DFT results

Within PET-OMAD-S (machine-learned potential), AlGaPd₂Sr in I4̄m2, tetragonal is found to have a shear modulus (Hill average) of 21.53 GPa, a Young's modulus (Hill average) of 59.15 GPa, an elastic constant C11 of 99.94 GPa, an elastic constant C12 of 59.22 GPa, an elastic constant C13 of 68.82 GPa and an elastic constant C33 of 113.5 GPa. Within PBEsol, Zr3IrRhNiAl3 in P-6 is found to have an energy of formation of -0.82 eV/atom. Within PET-MAD-S 1.6 (machine-learned potential), Po₃SSr₄ in Pm3̄m, cubic is found to have a volume of 36.8 Å³/atom. MoO₆RbS in P312, trigonal was studied in LDA+SOC, where its calculated band gap equals 0.00 eV. Within PET-MAD-S 1.6 (machine-learned potential), AgNaRb₂Se₄Ti in C222, orthorhombic (remark: doubtful: the cell and its end members may not have kept one structure) is found to have an energy of mixing from Rb2Ag2TiSe4 and Rb2Na2TiSe4 in the C222 structure of -9.636 meV/atom. TaW2 in Cmmm was studied in PBEsol, where its energy of formation equals -0.10 eV/atom. Within r2SCAN, Au₄ScSn in P6/mmm, hexagonal is found to have a volume of 19.4 Å³/atom. KAg3SnSe4 in P-43m was studied in PBEsol+SOC, where its elastic constant C11 equals 29.31 GPa, its elastic constant C12 equals 23.07 GPa and its elastic constant C44 equals -5.20 GPa. CoFe₂NiPt₂ in P4mm, tetragonal was studied in r2SCAN, where its lowest optical phonon at the zone centre (negative if imaginary) equals 63.44 cm⁻¹. Ge₂Si₂VW in Amm2, orthorhombic was studied in r2SCAN, where its electron-phonon coupling constant λ equals 0.209 and its electrons' mean free path at 300 K equals 10.76 nm. Within MS2, Be2HgZn3O6 in P3m1 (remark: doubtful: the gap is so narrow that the bands may be crossed or inverted) is found to have a calculated band gap of 0.02 eV. Within MACE-MPA-0 (machine-learned potential), As₃PPd₂Rb₄ in Pm, monoclinic is found to have a bulk modulus of 23 GPa. Within HSE06, N₆NbTiZr₄ in P4mm, tetragonal is found to have a density of states within about 0.4 eV of the Fermi level of 0.305 states/eV per atom. BaCu₂Mg₂ in I4/mmm, tetragonal (uniaxial strain ∥ [001]: -1.5%) was studied in PBEsol, where its lowest optical phonon at the zone centre (negative if imaginary) equals 94.76 cm⁻¹. Within WC, Au₂LiSi in Fm3̄m, cubic is found to have a bulk modulus of 116 GPa. Within SevenNet-l3i5 (machine-learned potential), Cs3RbCu2P2 in Pm (-3.6% biaxial strain in the (100) plane) (remark: doubtful: it relaxed to a cell whose proportions differ from the given one's by over 8%) is found to have an energy relative to the unstrained cell of 4.221 meV/atom and a mean in-plane stress, positive in tension of -0.479 GPa. InO₆Rb₃Tl₂ in C2/m, monoclinic was studied in r²SCAN+D3(BJ)-ATM (remark: doubtful), where its hole mass (harmonic mean over directions) equals 1.648 m_e. Within MACE-MPA-0 (machine-learned potential), AuCu₅Sn₂ in Amm2, orthorhombic (remark: without LO-TO splitting) is found to have a top optical phonon of 175 cm-1. AsAuO₂Ti₄ in P6̄m2, hexagonal was studied in PBEsol, where its calculated band gap equals 0.00 eV. AuGaTe₂ in I4̄2d, tetragonal (uniaxial strain ∥ [110]: +1.2%) was studied in LDA, where its calculated band gap equals 0.00 eV. Within PBEsol, KLa₂O₆Ru in C2/m, monoclinic (remark: not the ground state) is found to have a volume of 14.8 Å³/atom. CoNiPt₂ in P4/mmm, tetragonal was studied in MACE-MPA-0 (machine-learned potential), where its energy of formation equals -0.08 eV/atom. Ba₂Cl₂FH in P4̄m2, tetragonal was studied in optB88-vdW, where its elastic constant C33 equals 62.81 GPa, its elastic constant C44 equals 18.61 GPa, its Poisson's ratio (Hill average) equals 0.303, its longitudinal speed of sound in a polycrystal equals 4.068 km/s, its transverse speed of sound in a polycrystal equals 2.162 km/s and its elastic Debye temperature equals 251.8 K. ordered Ga₀.₇₅Al₀.₂₅N in I4̄2m, tetragonal was studied in r2SCAN, where its calculated smallest direct gap equals 2.780 eV. Measurements on Ga0.75Al0.25N (alloy, P63mc) find a band gap of 3.95 eV (film, 106 nm, 300 K, spectroscopic ellipsometry). Within PET-MAD-S 1.6 (machine-learned potential), AsCs₂Mg₂P in P4mm, tetragonal is found to have a volume of 29.9 Å³/atom. Within PBEsol, Cu₃NbSe₂Te₂ in Cmm2, orthorhombic (remark: without LO-TO splitting) is found to have a top optical phonon of 308 cm-1. Within MACE-MPA-0 (machine-learned potential), AuBiRb₂ in Cmcm, orthorhombic is found to have a volume of 40.8 Å³/atom. AlC₂Ta in P4/mmm, tetragonal (at the lattice parameters of HfAlC₂) was studied in SevenNet-0 (machine-learned potential), where its lowest optical phonon at the zone centre (negative if imaginary) equals 132.3 cm⁻¹. Au₂Pd₃Ti in Cmmm, orthorhombic was studied in BEEF-vdW, where its calculated band gap equals 0.00 eV. double perovskite GeLa₂MgO₆ (under an applied pressure of 5 GPa) was studied in r2SCAN, where its calculated band gap equals 4.89 eV. yttrium orthovanadate (YVO₄) in I4₁/amd, tetragonal was studied in G0W0+BSE, where its binding energy of the lowest direct exciton equals 1.082 eV, its energy of the lowest bright exciton equals 4.584 eV and its refractive index at 589 nm with excitons equals 2.049. When it is measured, the refractive index is 2.1 (tetragonal, single crystal, average index). O₆SeSr₃ in R3̄, rhombohedral was studied in r2SCAN, where its lowest optical phonon at the zone centre (negative if imaginary) equals 86.88 cm⁻¹.